DFT results

crystal & space group & case & theory & remark & result & observed \\
\hline
Ga3AlO6 & Cm & +1.2% uniaxial strain along [100] & CHGNet 0.3.0 (machine-learned potential) & - & volume 11 Å³/atom & - \\
Ag$_2$BaSe$_2$ & I4/mmm & -2% biaxial strain in the (001) plane & SevenNet-0 (machine-learned potential) & - & lowest optical phonon at the zone centre (negative if imaginary) 42.89 cm⁻¹ & - \\
molybdenum(IV) oxide & Fd$\bar{3}$m & - & DFT (LDA) & - & density of states within about 0.4 eV of the Fermi level 0.649 states/eV per atom & - \\
CaF2-type cobalt disilicide & - & -3% biaxial strain in the (001) plane & PET-OMat-S (machine-learned potential) & - & volume 13 Å³/atom & unstrained CoSi2 (Fm-3m): volume 12.87 Å³/atom (diffraction) \\
4H-zinc(II) sulfide & - & - & DFT-PBEsol & - & lowest optical phonon at the zone centre (negative if imaginary) 52.21 cm⁻¹ & - \\
ordered Cr$_3$P$_{0.5}$As$_{1.5}$ & Cmc2$_1$ & - & DFT-PBE & - & largest spin moment on one atom 2.450 μB & - \\
WVN2 & P63/mmc & +3.6% uniaxial strain along [11-20], other dimensions held & DFT-PBE & - & mean distance to the nearest neighbour 2.113 Å; shortest distance from N to its first shell of neighbours 2.083 Å; longest distance from N to its first shell of neighbours 2.214 Å & - \\
GeRu$_5$Si$_2$ & P2/m & -3% biaxial strain in the (100) plane, other dimensions held & RPBE & doubtful: the average over energy may be far from the value at the Fermi level itself, and can even change the other way & density of states within about 0.4 eV of the Fermi level 0.698 states/eV per atom & - \\
CoHgZr$_4$ & I422 & - & MACE-MPA-0 (machine-learned potential) & - & lowest optical phonon at the zone centre (negative if imaginary) 28.93 cm⁻¹ & - \\
Ge$_2$Sc$_2$Te$_5$ & P$\bar{3}$m1 & - & rev-vdW-DF2 & - & formation energy -0.7 eV/atom & - \\
MoS$_4$Sn & P$\bar{3}$m1 & - & DFT-PBE & - & calculated band gap 0.0 eV & - \\
CoPd & R-3m & - & rSCAN & - & density of states within about 0.2 eV of the Fermi level 1.100 states/eV per atom; mean Fermi velocity 3.634 10⁵ m/s; spin polarisation near the Fermi level -76.05 %; largest spin moment on one atom 2.106 μB & CoPd (phase not stated): ordered moment 2 μB (for Co, neutron diffraction) \\
BaHfNbO$_6$Sr & P4/nmm & - & AM05 & doubtful: it includes the strain energy of another functional's geometry & formation energy -3.2 eV/atom & - \\
CGe$_2$ & P3m1 & - & DFT (LDA) & - & volume 14 Å³/atom & - \\
GeIn$_2$O$_7$Si & C2/m & C2/m order with 0% unlike pairs & MACE-MPA-0 (machine-learned potential) & - & formation energy -2.1 eV/atom & - \\
cubic SrTiO3 & Pm-3m & +4.5% biaxial strain in the (001) plane & DFT-PBE & without LO-TO splitting & highest zone-center phonon frequency 504 cm-1 & unstrained SrTiO3 (cubic perovskite, Pm-3m): highest zone-centre phonon 546 cm⁻¹ (earlier experimental reports) \\
CrMo3O12 & Pm & - & rev-vdW-DF2 & doubtful & calculated smallest direct gap 1.346 eV & - \\
zinc-blende boron monophosphide & F$\bar{4}$3m & -1% uniaxial strain along [110] & DFT-PBE & without LO-TO splitting & highest zone-center phonon frequency 812 cm-1 & unstrained BP (zinc blende, F-43m): highest zone-centre phonon 794 cm⁻¹ (300 K, Raman scattering) \\
GeSi2C3 & P3m1 & on the lattice of SnSi2C3 & DFT-PBEsol & - & calculated smallest direct gap 3.102 eV & - \\
manganese trichloride & R3 & - & rVV10 & - & calculated band gap 0.3 eV & - \\
LaO$_6$Sc$_2$Y & P$\bar{6}$m2 & - & DFT-PBE & - & volume 15 Å³/atom & - \\
AuCoFePd & Pmmm & - & DFT-PBE & - & net magnetic moment 1.3 μB/atom & - \\
B1 potassium fluoride & - & -1% uniaxial strain along [001] & PET-OMAD-S+D3(BJ) (machine-learned potential) & - & energy relative to the unstrained cell 0.455 meV/atom; uniaxial stress, positive in tension -0.832 GPa & - \\
Al$_3$Eu$_2$Zn & R$\bar{3}$m & - & DFT-PBEsol & doubtful & density of states within about 0.2 eV of the Fermi level 1.216 states/eV per atom; spin polarisation near the Fermi level 54.71 % & - \\
HgS$_3$TeZn$_3$ & Cm & - & DFT-r2SCAN & - & formation energy -0.6 eV/atom & - \\
BiEr$_5$Ni$_2$ & I4/mcm & - & DFT-PBE & - & lattice constant a 7.602 Å; lattice constant c 13.47 Å & - \\
Ru3Ir & P-3m1 & - & SCAN & - & density of states within about 0.2 eV of the Fermi level 0.762 states/eV per atom & - \\
CsO$_6$Re$_2$ & Fd$\bar{3}$m & - & WC & - & density of states within about 0.4 eV of the Fermi level 0.611 states/eV per atom; spin polarisation near the Fermi level 1.92 %; largest spin moment on one atom 0.694 μB & - \\
tetragonal rutile stannic oxide & - & -3% biaxial strain in the (001) plane & PW91 & without LO-TO splitting & highest zone-center phonon frequency 743 cm-1 & unstrained SnO2 (rutile (cassiterite), P42/mnm): highest zone-centre phonon 773 cm⁻¹ (Raman) \\
BaHf$_2$O$_6$Sn & Pmm2 & +1.6% biaxial strain in the (001) plane & DFT-r2SCAN & - & lattice constant a 4.210 Å; lattice constant b 8.418 Å; lattice constant c 4.121 Å; density 8.061 g/cm³; mean distance to the nearest neighbour 2.171 Å; shortest distance from O to its first shell of neighbours 2.003 Å & - \\
cubic indium(III) arsenide & F$\bar{4}$3m & -2.4% biaxial strain in the (001) plane, other dimensions held & PET-OMAD-S+D3(BJ) (machine-learned potential) & - & lowest optical phonon at the zone centre (negative if imaginary) 231.9 cm⁻¹ & - \\
GaHO$_2$ & Pnnm & - & DFT (LDA) & - & volume 8 Å³/atom & GaHO2 (Pnma): volume 8.22 Å³/atom (293 K, diffraction) \\